Within revPBE, Mn2NiAuPb2 (R3m) is found to have a density of states within about 0.2 eV of the Fermi energy of 0.480 states/eV per atom, a spin polarization near the Fermi level of -3.92 % and a largest local spin magnetic moment μ_spin of 3.886 μB.

As measured, AlRu (Pm-3m) has a volume of 13.39 Å³/atom (diffraction). B2 AlRu (Pm-3m, cubic) was studied in PET-OMAD-S (machine-learned potential), where its cell volume per atom equals 13.2 Å^3/atom.

Within PBEsol, FeKO6Zr2 (Amm2, orthorhombic) (remark: not the ground state) is found to have an orientationally averaged effective hole mass (harmonic average) of 2.066 m0 and a largest local spin magnetic moment μ_spin of 3.503 μB.

Rb4S4Se (P-43m, cubic) ([110]–[001] shear strain: +3%) was studied in MACE-MPA-0 (machine-learned potential), where its total energy per atom referenced to zero strain equals 0.547 meV per atom and its shearing stress equals 0.160 GPa.

Within PBE0, Mg5Se2Te3 (C2/m) (+1.12% shear strain between [100] and [010]) is found to have a calculated E_g^dir of 2.258 eV.

CdCuSSe (R3m, rhombohedral) (in the CdMnSSe lattice) was studied in r2SCAN, where its density of states within about 0.4 eV of the Fermi energy equals 0.595 states/eV per atom.

Within LDA, Ag2InSb (Pmma, orthorhombic) is found to have an E_form of 0.07 eV per atom.

Sn2GeSi (P-4m2) (-0.5% biaxial strain in the (001) plane) was studied in PBE+D3, where its cell volume per atom equals 28.3 Å^3/atom.

Within GFN1-xTB (tight binding), AsB4N2P (P1, triclinic) (uniaxial ε_[001] = +2%, ε_⊥ = 0) is found to have a density of states within about 0.2 eV of the Fermi energy of 0.221 states/eV per atom, a total energy per atom referenced to zero strain of 5.301 meV per atom and a uniaxial normal stress (compression negative) of 8.109 GPa.

Within PBEsol, Ge4NbTi3 (Pmmm, orthorhombic) ([100]–[001] shear strain: +1.5%) is found to have an average nearest-neighbor distance of 2.585 Å, a shortest Ti–X distance (X in the first shell) of 2.562 Å and a longest center-to-vertex distance in the Ti coordination polyhedron of 3.003 Å.

Within PBEsol, AlAsBiIn (Pmm2, orthorhombic) is found to have a cell volume per atom of 29.8 Å^3/atom.

Within PBE, Ta2NbAl9 (Fmmm) is found to have a cell volume per atom of 16.0 Å^3/atom.

orthorhombic PtSi (Pnma) (+3% shear strain between [001] and [100]) was studied in CHGNet 0.3.0 (machine-learned potential), where its total energy per atom referenced to zero strain equals 1.337 meV per atom and its shearing stress equals 0.948 GPa.

HfO4Zr (I-4m2, tetragonal) (+3% equibiaxial strain in (001)) was studied in PBE, where its CBM effective mass equals 0.63 m0.

Within r2SCAN, Al3N6Sc2Y (Amm2, orthorhombic) is found to have a cell volume per atom of 10.7 Å^3/atom.

CdHgTe4Zn2 (R3m, rhombohedral) (+1.5% equibiaxial strain in (0001)) was studied in PBEsol (remark: doubtful: the gap is so narrow that the bands may be inverted), where its orientationally averaged effective hole mass (harmonic average) equals 0.063 m0.

GePb5Sn2 (Pmm2, orthorhombic) (+2% equibiaxial strain in (001)) was studied in MACE-MPA-0 (machine-learned potential), where its cell volume per atom equals 38.5 Å^3/atom.

Within PBEsol, Na3V6N11 (P4bm) (at 12 GPa) is found to have a relative volume change of -19.45 %.

As measured, KF (Fm-3m) has a highest zone-centre phonon of 185.8 cm⁻¹. rock salt potassium fluoride was studied in PBE (remark: without LO-TO splitting), where its maximum zone-center phonon frequency (no LO-TO splitting) equals 165 cm-1.

SiO2 (P6522) (-0.75% uniaxial strain along [0001]) was studied in non-SCC DFTB (tight binding), where its total energy per atom referenced to zero strain equals 0.271 meV per atom and its uniaxial normal stress (compression negative) equals -0.660 GPa.

FeLa2O6Sc (P4/mmm, tetragonal) (in the La2ScAlO6 lattice) was studied in PBEsol, where its average nearest-neighbor distance equals 2.075 Å and its average nearest-neighbor distance at the 6-coordinate Fe site equals 1.922 Å.

HgSeTe7Zn7 (Pm, monoclinic) (uniaxial strain ε = +1% along [001]) was studied in r2SCAN, where its CBM effective mass equals 0.12 m0.

Nb5O12 (C2, monoclinic) (-0.8% equibiaxial strain in (100)) was studied in PBE (remark: doubtful: the average over energy may be far from the value at the Fermi level itself, and can even change the other way), where its density of states within about 0.4 eV of the Fermi energy equals 0.263 states/eV per atom.

Within r2SCAN, Sr2Hf2O5Te (I422) (at 2 GPa) is found to have an orientationally averaged effective hole mass (harmonic average) of 0.376 m0.

Within MACE-MPA-0 (machine-learned potential), GaIn3P4 (Cm, monoclinic) is found to have an E_form of -0.26 eV per atom.

Cl2CoF2Ni (Cmmm, orthorhombic) was studied in PBEsol, where its largest local spin magnetic moment μ_spin equals 2.405 μB.

Mo2ReS6 (P3m1, trigonal) (at 1 GPa) was studied in PBE+D3(BJ) (remark: doubtful), where its net spin moment equals 0.00 μ_B/atom.

Cl2MoP2Re (Cm, monoclinic) was studied in PBE+D3(BJ), where its E_form equals -0.14 eV per atom.

Within r2SCAN, 2H-GeSi is found to have a longitudinal sound velocity v_l (polycrystalline) of 6.611 km s⁻¹, a polycrystalline transverse sound velocity of 4.031 km s⁻¹ and a Θ_D (elastic) of 477.5 K.

Within r2SCAN+rVV10, SeTeTi (P3m1, trigonal) is found to have a density of states within about 0.2 eV of the Fermi energy of 0.341 states/eV per atom and an average Fermi velocity of 3.659 10⁵ m/s.

Within PBE+D3(BJ), GaIn3Te4 (P3m1, trigonal) (-1% equibiaxial strain in (0001)) (remark: doubtful: the gap is so narrow that the bands may be inverted) is found to have a CBM effective mass of 0.06 m0.

Within EAM (force field), AgMo7 (C2/m, monoclinic) (+2% equibiaxial strain in (001)) is found to have a total energy per atom referenced to zero strain of 14.73 meV per atom and an average in-plane stress (tensile positive) of 7.215 GPa.